Simulation summary

Compound  Symmetry  Case  experimental value  Theory  Remark  Result
MgCdSe2  Pmn21  -  -  DFT (PBEsol)  -  formation energy -0.89 eV/atom
NbMo3C2N2  P3m1, #156  B(C) defect (next to 6 Mo), 1 in 8  -  DFT (PBEsol)  doubtful: it includes the strain energy of another functional's geometry  substitution energy E_sub 0.25 eV
AlAs  -  (110)-oriented slab, about 12 Å thick  -  WC  -  calculated electronic band gap 0.99 eV
ordered Ge0.125Si0.875  R3, #146  -  -  DFT-LDA  -  average DOS within approximately ±0.4 eV of the Fermi level 0.126 states/eV per atom
CrSeTe  P3m1, #156  -  -  DFT (PBEsol)  doubtful: it includes the strain energy of another functional's geometry  formation energy -0.30 eV/atom
Au2O3(010) slab  Fdd2, #43  12.8 Å film  -  DFT (PBEsol)  -  calculated direct gap E_g,dir 0.287 eV
Hf3W3C5  Cm, #8  V(W)^{0} defect (site 2 of 2), 33-atom cell, from the pure elements  -  DFT (PBE)  doubtful: it includes the strain energy of another functional's geometry  formation enthalpy 3.15 eV
WMoTe2Se2  Pm, #6  -  -  r²SCAN+D3(BJ)  -  cell volume per atom 23.1 A^3/atom
CuMnO2  P-1, #2  -  ordered moment 3.03 μB (triclinic low-temperature crednerite (C-1 setting), for Mn, 4 K, neutron powder diffraction)  r2SCAN meta-GGA  -  largest single-site spin moment (m_max) 3.669 μ_B
Ru  -  (0001)-oriented slab, about 13 Å thick, with Pt for the outermost Ru  -  DFT (PBE)  -  WF 5.47 eV
HfZrS3Se  Cm, #8  two-dimensional crystal, 1 layer  -  DFT-LDA  doubtful: it includes the strain energy of another functional's geometry  formation energy -1.63 eV/atom
fcc Ni(001) slab  -  3.5 Å film  -  DFT (PBE)  -  average DOS within approximately ±0.2 eV of the Fermi level 1.658 states/eV per atom; electron spin polarization in an energy window around E_F -78.46 %; largest single-site spin moment (m_max) 0.756 μ_B
SrSnS2(010) slab  P21/c, #14  5.8 Å film  -  r2SCAN meta-GGA  -  CBM depth below vacuum 1.90 eV
ordered Zr0.5Ti0.5O2(001) slab  P2/c, #13  10.2 Å film  -  HSE06 hybrid DFT  -  CBM depth below vacuum 3.22 eV
chalcopyrite MgSiN2  I-42d  (110) surface, 8.2 Å film  -  HSE06@PBE  -  CBM depth below vacuum 2.48 eV
WVSe4  P-6m2  -  -  DFT-LDA  -  average DOS within approximately ±0.4 eV of the Fermi level 0.383 states/eV per atom; electron spin polarization in an energy window around E_F -11.56 %; largest single-site spin moment (m_max) 0.590 μ_B
Ni2CuZn  Fm-3m  (110) surface, 6.1 Å film  -  DFT (PBE)  -  WF 4.80 eV
cubic GaSb  -  Hg(Ga) defect, 1 in 16  -  DFT (PBEsol)  -  calculated HOMO-LUMO gap 0.000 eV
AlB3N4  Amm2, #38  -  -  DFT (PBEsol)  -  lattice parameter a 2.685 angstrom; lattice constant b 5.414 angstrom; lattice parameter c 7.725 angstrom; ρ_calc 3.414 g/cc; mean nearest-neighbour distance 1.600 angstrom; mean B–neighbor distance (4 nearest neighbors) 1.622 angstrom
α-Sc(0001) slab  -  20.3 Å film  -  DFT (PBE)  doubtful: it includes the strain energy of another functional's geometry  surface formation energy 1.28 J m-2
SnGeSi(100) slab  C2/m, #12  12.4 Å film, hydrogen-capped  -  DFT (PBEsol)  -  film thickness t between the outermost non-hydrogen atom centers 10.24 angstrom; shortest distance between non-H atoms 2.355 angstrom
Hf4CN2  I4/mmm  (100) surface, 11.2 Å film  -  r2SCAN meta-GGA  -  average DOS within approximately ±0.2 eV of the Fermi level 0.463 states/eV per atom
Pt2CuAl  P4/mmm  neutral Al-on-Cu antisite, 32-atom cell  -  r2SCAN meta-GGA  -  average DOS within approximately ±0.4 eV of the Fermi level 0.206 states/eV per atom
β-CsCl(110) slab  -  17.5 Å film  -  DFT (PBEsol)  doubtful: it includes the strain energy of another functional's geometry  surface formation energy 0.20 J m-2